Computed values

Crystal  Space group  observed  Method  Mean atomic volume [Å3/atom]
cubic Ta2Sc6C7  Fm-3m  -  DFT (r2SCAN)  12.8
KNaMgSnSe4  C2/c  -  r²SCAN+rVV10  28.6
tetragonal ThAlY2N4H  I4/mcm  -  DFT (r2SCAN)  12.5
monoclinic GaMg2NaTe4  Pc  -  r²SCAN+rVV10  33.7
RhGe16F31  P1  -  r²SCAN+D4  16.3
tetragonal Mo3Yb2O12  P-421m  -  DFT (r2SCAN)  16.3
rhombohedral NaHf3Zr6Al6C12Bi2  R-3m  -  DFT (r2SCAN)  13.9
BeF2  Cmcm  BeF2 (P6222): volume 12.43 Å³/atom (diffraction)  r²SCAN+rVV10  17.9
Hf2Zr3N4  P-3m1  -  DFT (r2SCAN)  13.2
monoclinic Hf3ScCaN5  C2/m  -  DFT-PBEsol  11.8
orthorhombic Ta5Mn2S10  C2221  -  r²SCAN+rVV10  17.8
orthorhombic VMgSrO5  P212121  -  r²SCAN+U  13.0